First-principles data

- tetragonal CsCuBr3 (space group I4/mmm): HSE06 hybrid DFT calculated band gap 0.73 eV [measured: CsCuBr3 (orthorhombic, face-sharing octahedral dimers, C2221): band gap = 1.8 eV (powder, 300 K, diffuse reflectance UV-Vis)]
- CH3Br (space group Cmc21): r2SCAN+D3(BJ) formation energy -0.27 eV/atom
- tetragonal Rb2CdPbTe4 (space group P4/nbm): PET-OMat-S (machine-learned potential) shear modulus (Hill average) 6.77 GPa, Young's modulus (Hill average) 17.87 GPa, highest zone-centre vibration of the computed cell 147.4 cm⁻¹, energy relative to the I-42m order 4.648 meV/atom, Poisson's ratio (Hill average) 0.320, longitudinal speed of sound in a polycrystal 2.197 km/s
- tetragonal CuO (space group P42/mmc), +2.25% biaxial (110) strain at constant perpendicular cell length: optB86b-vdW density of states within about 0.2 eV of the Fermi level 0.566 states/eV per atom, mean Fermi velocity 2.923 10⁵ m/s, energy relative to the unstrained cell 11.67 meV/atom, mean in-plane stress, positive in tension 7.763 GPa